| Crystal | Space group | System | Functional | Remark | Result | experiment |
|---|---|---|---|---|---|---|
| Nb4SrBaO12 | P2/m, #10 | -2.4% (100) biaxial strain | DSH | - | calculated band gap 5.38 eV | unstrained Sr0.5Ba0.5Nb2O6 (tetragonal tungsten bronze, P4bm): band gap 3.26 eV (ceramic, spectroscopic ellipsometry) |
| LaMnAl6 | P4/mmm | - | SCAN+rVV10 | - | volume 19.4 Å³/atom | - |
| In4AuAg2 | C2/m, #12 | - | r2SCAN | without LO-TO splitting | highest zone-center phonon 156 cm-1 | - |
| MgLa2NiIn | P4/mmm | +3% shear strain between [110] and [001] | HSE12s | - | density of states within about 0.2 eV of the Fermi level 0.637 states/eV per atom; energy relative to the unstrained cell 1.985 meV/atom; shear stress 0.738 GPa | - |
| PtRhScCd | F-43m, #216 | - | r2SCAN | - | density of states within about 0.2 eV of the Fermi level 0.519 states/eV per atom; mean Fermi velocity 4.057 10⁵ m/s; elastic constant C11 148.5 GPa; elastic constant C12 160.0 GPa; elastic constant C44 78.82 GPa | - |
| Y2ScInP4 | I-4m2 | - | PET-MAD-S 1.6 (machine-learned potential) | - | bulk modulus 86 GPa | - |
| Cu4AgAl5 | P4/mmm | +2.4% uniaxial strain along [110] | r2SCAN | - | density 6.028 g/cm³; mean distance to the nearest neighbour 2.592 Å | - |
| AlSc2 | P6_3/mmc, #194 | (10-10)-plane biaxial strain: +1%, cell clamped out of plane | optB88-vdW | - | density of states within about 0.2 eV of the Fermi level 1.383 states/eV per atom | - |